Computed values

- MnAuAg (space group I4mm, no. 107): DFT-PBEsol lowest ω_opt(Γ) (< 0 if imaginary) 133.2 cm^-1
- Mn5Fe (space group Cm, no. 8), under biaxial strain of +1.6% in the (100) plane: DFT-PBEsol volume 10 A^3/atom
- SbGaF6 (space group R-3, no. 148): SevenNet-l3i5 (machine-learned potential) ΔEf -2.5 eV/atom
- RuIrNi2Al4 (space group Pmm2), +1.5% biaxial strain in the (001) plane: DFT (r2SCAN) (remark: doubtful: the k-mesh, or the interpolation on it, may be too coarse) density of states within about 0.2 eV of the Fermi energy 0.409 states/eV per atom
- Fe2CoPt (space group I4/mmm, no. 139): PBEsol+DMFT largest long-lived d-shell local moment in the paramagnetic state 2.107 μ_B, max. instantaneous d moment 2.545 μ_B
- Pd2Sn3 (space group P63/mmc, no. 194): r2SCAN+D3(BJ) volume 21 A^3/atom
- KAlSeS (space group P-1, no. 2), ordered P-1 structure with 43% unlike-atom pairs: PET-OMAD-S (machine-learned potential) VRH shear modulus G 9.22 GPa, E_Hill 23.37 GPa, largest normal-mode wavenumber at the simulation cell's Brillouin-zone center 484.2 cm^-1, configurational energy (C2 ordering taken as zero) -1.296 meV atom⁻¹, Hill-averaged Poisson ratio 0.267, vL (polycrystal) 3.304 km/s
- Ti2NbWCo4Al4 (space group Cm, no. 8): DFT (r2SCAN) volume 14 A^3/atom
- Bi2GaS4Cl (space group C2/m, no. 12), pressurized to 1.5 GPa: SCAN calculated Eg^dir 1.729 eV
- YRu2BP (space group Cmcm, no. 63): hybrid DFT (HSE06) ΔEf -0.9 eV/atom
- Au6BBi2 (space group Fm-3m): rev-vdW-DF2 ΔEf 0.2 eV/atom
- LaScAl2O6 (space group P4/mmm), at 3 GPa: r2SCAN+rVV10 me* 0.80 mₑ
- Pb2SeTe (space group P3m1, no. 156): hybrid DFT (HSE06) calculated E_gap 1.5 eV; vs measured: PbSe0.5Te0.5 (alloy, Fm-3m): band gap = 0.3 eV (300 K, optical gap)
- YLuH2O2S2 (space group Pm, no. 6): hybrid DFT (HSE06) volume 15 A^3/atom
- Ba3RhC3N3 (space group P63/m, no. 176), +1.6% strain along [11-20], no Poisson relaxation: DFT-PBEsol me* 0.75 mₑ
- La2CoSiGe (space group Cm, no. 8), -2.4% strain along [100], no Poisson relaxation: N12 density of states within about 0.2 eV of the Fermi energy 0.827 states/eV per atom
- indium germanate (In2Ge2O7) (space group P43212, no. 96): vdW-DF-cx (remark: doubtful: it includes the strain energy of another functional's geometry) ΔEf -1.7 eV/atom
- RuSe4 (space group C2/m, no. 12), +3% (001) biaxial strain, out-of-plane dimension fixed: rev-vdW-DF2 calculated E_gap 0.0 eV
- TeAsI (space group P3m1, no. 156): HSE06+D3 (remark: doubtful: two programs disagree under rev-vdW-DF2) me* 0.41 mₑ
- GaFeTa2O8 (space group Cm): hybrid DFT (HSE06) calculated density 6.753 g/cc, average nearest-neighbor distance 1.896 Å, lattice parameter along the a axis 12.54 Å, lattice parameter b 3.821 Å, lattice parameter c 6.627 Å, lattice parameter β (conventional cell) 107.6 deg
- Ni2CuSn2 (space group P3m1): PET-OMat-S (machine-learned potential) B0 119 GPa
- Bi2AsSe2 (space group C2/m, no. 12), constrained to the Sb2AsSe2 lattice: DFT (r2SCAN) density of states within about 0.2 eV of the Fermi energy 0.031 states/eV per atom
- Ge2H12B2N2 (space group P21/c, no. 14), pressurized to 2 GPa: LAK me* 0.60 mₑ
- Ba2CoOsO6 (space group Fm-3m, no. 225): MACE-MPA-0 (machine-learned potential) (remark: not the ground state) B0 105 GPa